Formula	Space group	Theory	Lattice parameter a [Å]	Lattice parameter c [Å]	Calculated density [g/cc]	Average nearest-neighbour interatomic distance [Å]	measured
tetragonal Cs2Ag2TiS4	P42/mcm	PBEsol	5.933	13.59	4.564	2.616	a = 6.024, c = 13.566 Å (153 K, X-ray diffraction)